[PET-OMat-S (machine-learned potential)] intermetallic Hf3Mn2Ag [P4/mmm, tetragonal], Au at the Ag position (Au_Ag), 1 out of 4: energy of substitution = -0.97 eV
[r2SCAN meta-GGA] intermetallic Rh4NiZn [C2/m, monoclinic]: DOS within ~0.2 eV of E_F = 1.382 states/eV per atom
[PBEsol+SOC] plutonium nickel carbide PuNiC2 [Amm2, orthorhombic], (010) facet, thickness t = 4.5 Å: workfunction = 3.70 eV
[GGA-PBEsol] intermetallic ScHfCu, (100) slab, ~8 Å thick, outermost Cu replaced by Ni: calculated energy band gap = 0.00 eV
[r2SCAN+SOC] Ca2Pt4AuSn3 [C222]: DOS within ~0.4 eV of E_F = 0.413 states/eV per atom
[GGA-PBEsol] vanadyl molybdate [Cm, monoclinic], (010) facet, thickness t = 5.6 Å: DOS within ~0.2 eV of E_F = 0.237 states/eV per atom
[OFR2] lithium indium diselenide [R-3m, rhombohedral]: calculated lowest direct bandgap = 1.285 eV; vs expt.: LiInSe2 (Pna21): band gap 2.83 eV (300 K, UV-vis-NIR transmission)
[r2SCAN+D3(BJ)-ATM] Ca3SiO [Imma, orthorhombic], C at the O position (C_O), 1 out of 6: energy of substitution = 8.41 eV
[PBEsol+DMFT] CrSi2 [Fddd]: largest screened d-shell local moment in the paramagnetic phase = 0.000 μ_B, largest unscreened (instantaneous) d-shell local moment = 1.823 μ_B
[GGA-PBEsol] zirconium cobalt germanide ZrCoGe [Pnma, orthorhombic]: DOS within ~0.4 eV of E_F = 0.722 states/eV per atom
[r2SCAN meta-GGA] intermetallic RhPtNiAl3 [P4mm, tetragonal], neutral N interstitial defect (N_i), vs. pure elements, 24 atoms/cell: formation energy = 1.08 eV
[r2SCAN meta-GGA] intermetallic CrCo5 [Cm, monoclinic], (010) facet, thickness t = 7.4 Å (remark: doubtful: the cells may be in different spin or electronic states, so their differences needn't come from the stated change): workfunction = 4.22 eV
[MACE-MPA-0 (machine-learned potential)] intermetallic TaMnRuGa [F-43m, cubic], neutral Ru on the Ta site (Ru_Ta), vs. pure elements, 32 atoms/cell: formation energy = 2.03 eV
[PET-OMat-S (machine-learned potential)] Ti3Pd2PtGe2Si [Amm2]: isotropic aggregate V_S = 2.727 km s⁻¹, elastic Debye temperature θ_D = 364.5 K
[HSE06 hybrid DFT] Ti4In [Immm], (010) surface, 7.8 Å film (remark: doubtful: it includes the strain energy of another functional's geometry): surface energy σ = 1.98 J/m²
[HISS] ordered Zr1.5Ti1.5Au [Pmm2, orthorhombic], neutral Zr on the Au site (Zr_Au) (site 1 of 2), supercell of 32 atoms: DOS within ~0.4 eV of E_F = 0.702 states/eV per atom